Computed values

1. HfWTe8 (space group P422): DFT-PBEsol average volume per atom 28.6 Å3/atom
2. cubic indium arsenide (space group F-43m): PET-MAD-S 1.6 (machine-learned potential) average volume per atom 28.4 Å3/atom; vs experimental value: volume = 27.79 Å³/atom (diffraction)
3. ZnSnO₂ (space group Cm): SevenNet-l3i5+D3(BJ) (machine-learned potential) average volume per atom 16.5 Å3/atom
4. ZrSnS₂Se₂ (space group Pm): PBE+D3(BJ) average volume per atom 24.0 Å3/atom
5. YGa₃Sc₆N₁₀ (space group Pm): PET-MAD-S 1.6 (machine-learned potential) average volume per atom 11.2 Å3/atom
6. NaLiSe₂ (space group P3m1): PET-OMat-S (machine-learned potential) average volume per atom 23.0 Å3/atom
7. YGaAl2O6 (space group R3): MACE-MPA-0+D3(BJ) (machine-learned potential) average volume per atom 10.1 Å3/atom
8. Ca₂Ir₃O₈ (space group R-3m): SevenNet-0 (machine-learned potential) average volume per atom 13.4 Å3/atom